Calculated properties

GGA-PBE run on cubic SnSiO3 [Pm-3m] finished: shear modulus μ = 116.7 GPa, tensile modulus = 294 GPa
GGA-PBE run on rhombohedral Al6C3N2 [R-3m] finished: shear modulus μ = 105 GPa, tensile modulus = 260 GPa
r2SCAN+U run on orthorhombic NiMn2PtO6 [Cmmm] finished: shear modulus μ = 82 GPa, tensile modulus = 215 GPa
GGA-PBE run on tetragonal V5N2H4 [I4/mmm] finished: shear modulus μ = 105 GPa, tensile modulus = 261 GPa
r²SCAN run on tetragonal LaOsGe3 [I4mm] finished: shear modulus μ = 55.3 GPa, tensile modulus = 142 GPa
GGA-PBE run on tetragonal CeOsSi3 [I4mm] finished: shear modulus μ = 65.6 GPa, tensile modulus = 168 GPa
r²SCAN run on AlB2-type ScB2 [P6/mmm] finished: shear modulus μ = 204.1 GPa, tensile modulus = 455 GPa; vs experiment: Young's modulus 480 GPa (experiment quoted from Levchenko et al.)
r²SCAN run on Eu2Pd2Cd [Immm] finished: shear modulus μ = 22 GPa, tensile modulus = 60 GPa